DFT results

Q: What does r2SCAN+U give for MnBr2 (#164)?
A: The volume is 28.5 Å³/atom.

Task: estimate the r2SCAN+rVV10 result for Y2Te3 (Pnma).
Answer: energy of formation -1.64 eV/atom

Q: What does r²SCAN give for Mn2KSbO (#107)?
A: The largest atomic moment is 3.62 μB, the magnetisation is 0.00 T, the size of the spin polarisation at Fermi level is 0.0 % and the lead of parallel spins over the best other order is -327.3 meV per magnetic atom.

Q: What does GGA-PBE give for Ba2TeBr2Cl (#139)?
A: The energy of formation is -2.03 eV/atom.

Q: What does r²SCAN give for Co2Si-type SnPd2?
A: The net moment is 0.00 μB/atom.

Task: estimate the r²SCAN result for KOH·2H2O (#99).
Answer: energy of formation -1.22 eV/atom
Measurements on KOH(H2O)2 (phase not stated) find a formation enthalpy of -251.2 kcal/mol (298.15 K).

Task: estimate the r2SCAN+U result for CaMnTc2O6 (P42/nmc).
Answer: largest atomic moment 4.13 μB, magnetisation 0.00 T and lead of parallel spins over the best other order -181 meV per magnetic atom

Task: estimate the HSE result for BaTiO3 (I-43m).
Answer: computed least direct gap 3.71 eV
As measured, BaTiO3 (P4mm) has a smallest direct gap of 3.05 eV (298 K, optical absorption).

Task: estimate the r²SCAN result for SrPd2Cu2Si4 (P42mc).
Answer: density 6.12 g/cm³, energy above competing phases 125 meV/atom, cohesive energy 4.39 eV/atom and states at Fermi level 0.30 per eV per atom

Q: What does r²SCAN give for CuK3O4 (#71) (remark: the magnetic order is undecided)?
A: The largest atomic moment is 0.44 μB, the magnetisation is 0.17 T and the lead of parallel spins over the best other order is 1 meV per magnetic atom.

Q: What does HSE give for YLiRb4O4 (#23)?
A: The computed band gap is 4.16 eV.

Q: What does r2SCAN+U give for CuCrF5 (P-1)?
A: The computed least direct gap is 1.78 eV.

Q: What does r²SCAN give for WTaHfNaO8 (#82)?
A: The volume is 11.5 Å³/atom.

Q: What does r²SCAN give for BeTiGe (#129)?
A: The shear modulus is 79 GPa and the Young's modulus is 199 GPa.

Task: estimate the r²SCAN result for GaFeLi2O4 (#121).
Answer: largest atomic moment 3.69 μB, magnetisation 0.00 T and lead of parallel spins over the best other order -14 meV per magnetic atom

Q: What does GGA-PBE give for La2Rh2Sn (P4/mbm)?
A: The volume is 23.6 Å³/atom.

Q: What does r²SCAN give for Ru4Cu3NaO12 (#204)?
A: The computed band gap is 0.00 eV.

Q: What does r²SCAN give for TiGa3 (Pm-3m)?
A: The volume is 15.4 Å³/atom.
In experiments on TiGa3 (I4/mmm), the volume is 15.75 Å³/atom (diffraction).

Task: estimate the r²SCAN result for Nb3O6N (#44).
Answer: energy of formation -2.55 eV/atom

Task: estimate the HSE result for PbTl2F6 (#164).
Answer: computed band gap 3.40 eV

Task: estimate the r²SCAN result for Mn2CoKS4 (#13).
Answer: energy of formation -0.95 eV/atom

Task: estimate the r²SCAN result for FeMn4Ge (#12).
Answer: density 7.19 g/cm³, cohesive energy 3.66 eV/atom and states at Fermi level 0.553 per eV per atom

Q: What does r2SCAN+rVV10 give for PtSi2As2 (#5)?
A: The bulk modulus is 129 GPa.

Q: What does GGA-PBE give for C15 LaPt2 (Fd-3m)?
A: The shear modulus is 60 GPa and the Young's modulus is 158 GPa.